* SiGeS2Se2, Sb substituting for Ge in a sheet, 25% Sb: PBE+D3 (remark: doubtful: the k-mesh, or the interpolation on it, may be too coarse) work function 5.24 eV
* pyrite-type PdSe2(010), d_slab = 12.5 Å: DFT-PBE work function 4.87 eV; vs observed: PdSe2 (puckered pentagonal layered, Pbca): work function = 4.88 eV (film, 20 layers, Kelvin probe force microscopy)
* TiSSe, sheet: DFT-r2SCAN work function 5.50 eV
* MnNiSeTe(11-20) (space group P3m1, #156), d_slab = 3.9 Å: DFT-r2SCAN (remark: doubtful) work function 4.99 eV